Formula; Space group; Case; Functional; Result; observed
high-temperature hexagonal Al₂BaO₄; -; -; SevenNet-0+D3(BJ) (machine-learned potential); ΔH_f -3.15 eV atom⁻¹; Al2BaO4 (P63): formation enthalpy = -2324 kJ/mol (298 K, Kubaschewski's thermochemical tables)
CdMgTe₆Zn₄; No. 156; Hg incorporated on the Zn sublattice (site 4 of 4), sublattice concentration 1/12; HSE06; "theoretical largest energy gap near the Fermi level 1.731 eV; theoretical occupied-unoccupied gap 1.731 eV"; -